DFT results

Formula & Symmetry & System & Method & Remark & Result & experimental value \\
\hline
tetragonal CdGeTe$_4$Tl$_2$ & I$\bar{4}$2m & - & r²SCAN & - & atomic volume 32.9 A^3/atom & volume 31.08 Å³/atom (175 K, diffraction) \\
cubic MgNSc$_3$ & Pm$\bar{3}$m & - & r²SCAN & - & charge-current spin polarization P$_j$ (majority spin positive) 0.00 %; lowest intraband plasma frequency over all polarization directions 1.24 eV; free-carrier plasma frequency along the direction where it is highest 1.24 eV; electron mean free path–resistivity product λρ_0 43.6 10⁻¹⁶ Ω m²; resistivity × electron MFP, best axis 43.6 10⁻¹⁶ Ω m²; worst-axis ρλ product 43.6 10⁻¹⁶ Ω m² & - \\
monoclinic Co$_3$Ni$_7$ & C2/m & - & r²SCAN & - & maximum local magnetic moment 2.05 μ_B; spontaneous magnetization 1.19 T; Fermi-level spin polarization magnitude 70 %; magnetic energy difference ΔE = E$_{other}$ − E$_{FM}$ (lowest-energy other order) 68 meV per magnetic atom & - \\
Ba3BP3O12 & Ibca & gap: HSE06, wavelength: 589, thickness: 500 & r2SCAN with independent particles and HSE06's gap, at 589 nm & - & index of refraction at λ = 589 nm (if hν is below the direct bandgap) 1.64; birefringence at 589 nm (if below the direct band gap) 0.022 & - \\
Zr5Sn3P & P63/mcm & - & r2SCAN, with independent particles & - & extinction coefficient k of the film at 193 nm 2.40; film refractive index at 193 nm 1.76 & - \\
La2Bi2Ti3O12 & I4/mmm & - & HSE06 & - & magnetic moment per atom 0.00 Bohr magnetons per atom & - \\
orthorhombic La$_3$OSb$_2$ & Pnma & - & r2SCAN+rVV10 & - & modulus of elasticity in shear 34 GPa; modulus of elasticity 86 GPa & - \\
orthorhombic BeCd$_2$Te$_3$ & Cmc2$_1$ & (010) facet & r²SCAN & - & surface energy σ 0.27 J/m2 & - \\
KSi3As3 & Pbam & temperature: 300, grain: 50, mass of: K, mass: 4.0 & Boltzmann equation in r2SCAN, with K's mass set to 4 & - & relative coherence contribution to the lattice thermal conductivity at 300 K (BTE, r2SCAN, one element's mass changed) 1.72 %; relative weight of four-phonon processes in the scattering of heat-conducting phonons at 300 K after changing the mass of one atomic species (r2SCAN Boltzmann transport) 7.5 %; phonon mean free path at 50% cumulative lattice thermal conductivity at 300 K (BTE, r2SCAN, one element's mass changed) 50.2 nm; r2SCAN phonon thermal conductivity in the a direction at 300 K from Boltzmann transport theory with one element's mass artificially altered 3.38 W/(m·K); b-axis lattice thermal conductivity at 300 K (BTE, r2SCAN) with the atomic mass of one element changed 0.98 W/(m·K); κ$_L$ along c at 300 K (r2SCAN BTE, mass of one atomic species changed) 16.83 W/(m·K) & - \\
monoclinic CaCoLa$_2$O$_6$ & P2$_1$/c & - & r2SCAN+U & - & calculated energy gap 1.97 eV & - \\
trigonal INaNiO$_6$ & P312 & - & r²SCAN & - & B$_0$ 70 GPa & - \\
CsCl-type FeSi & - & (221) facet, NM calculation & r²SCAN & - & surface energy σ 2.39 J/m2 & - \\
orthorhombic Cu$_4$Si$_2$Y & Cmmm & (150) facet & r²SCAN & - & vacuum work function 4.19 eV & - \\
Nb6Mo5Ru & Immm & - & r²SCAN & - & ρ$_{ph}$(300 K) along the best-conducting direction (r2SCAN, SOC-corrected where applicable) 6.76 uOhm cm & - \\
tetragonal HfSi$_2$Zr$_2$ & P4/mbm & (210) facet & r²SCAN & - & vacuum work function 3.73 eV & - \\
monoclinic Cu$_2$MgSe$_3$SiTe & Cm & - & r²SCAN & - & crystal density 4.85 g/cm3; formation energy ΔE$_{cp}$ relative to the most competing phases 49 meV/atom; atomisation energy per atom 3.56 eV atom⁻¹ & - \\
orthorhombic K$_2$MnSe$_2$ & Ibam & - & r2SCAN+rVV10, quasi-harmonic to first order & - & α$_V$/3 at 300 K (r2SCAN) 20.9 ×10⁻⁶ K⁻¹; r2SCAN-calculated mean Grüneisen constant at 300 K 1.18; α$_V$ B$_T$ (300 K, r²SCAN) 1.60 MPa/K & - \\
SrCu2O2 & I41/amd & - & r2SCANh & - & calculated energy gap 2.91 eV & band gap 3.3 eV \\
PbBi2Nb2O9 & I4/mmm & - & r2SCAN+rVV10 & - & atomic volume 13.3 A^3/atom & volume 13.78 Å³/atom (diffraction) \\
cubic ordered Cd$_{0.75}$Zn$_{0.25}$S & P$\bar{4}$3m & - & DD-RSH-CAM with spin-orbit coupling & - & calculated energy gap 2.98 eV & - \\
Zn4Ga2O7 & P63/mmc & - & r²SCAN & - & B$_0$ 173 GPa & - \\
tetragonal Mg$_{30}$NbO$_{32}$V & P4/mmm & - & r2SCAN+U & without scattering by spins & BTE-calculated LTC along the a axis at 300 K using r2SCAN+U 22.00 W/(m·K); lattice thermal conductivity along the b axis at 300 K (BTE, r2SCAN+U) 22.00 W/(m·K); r²SCAN+U Boltzmann transport lattice thermal conductivity κ$_{lat}$ along [001] at 300 K 22.04 W/(m·K); r2SCAN+U Boltzmann-transport lattice thermal conductivity κ$_l$ along the highest-κ direction at 300 K 22.04 W/(m·K); average κ$_L$ at 300 K without isotope scattering (r2SCAN+U, phonon BTE) 22.73 W/(m·K) & - \\
β-Bi$_2$O$_{11}$Ti$_4$ & - & - & r2SCAN with the gap of HSE06, with independent particles & - & extinction coefficient k of the film at 532 nm 0.00; film refractive index at 532 nm 2.47 & - \\
orthorhombic CdCu$_2$Se$_2$SiTe$_2$ & Fmm2 & - & an optimally tuned hybrid with spin-orbit coupling & - & calculated energy gap 1.31 eV & - \\